HSE06@PBE run on rhombohedral CdZnSeTe (#160), +0.5% uniaxial strain parallel to [1-100] finished: calculated band gap = 1.5 eV
HSE06 run on trigonal InGaP2 (#156) finished: calculated Eg^dir = 1.462 eV [lab value: InGaP2 (alloy, F-43m): band gap = 1.9 eV (295 K)]